Calculated properties

crystal; symmetry; system; observed; theory; remark; result
B2NSb; Amm2; -; -; rVV10; -; volume 17.6 Å³/atom
rhombohedral BaTiO3; R3m; +1.5% biaxial strain in the (0001) plane; unstrained BaTiO3 (R3m): volume = 12.84 Å³/atom (diffraction); rigid-ion Morse (force field); doubtful; volume 13.1 Å³/atom
HfTi3O8; Cmmm; -1% uniaxial strain along [100]; -; GFN1-xTB (tight binding); doubtful; electron effective mass 1.38 m_e
CoNi2Cu3; Pmmm; -1% uniaxial strain along [010]; -; MACE-MPA-0 (machine-learned potential); -; volume 11.4 Å³/atom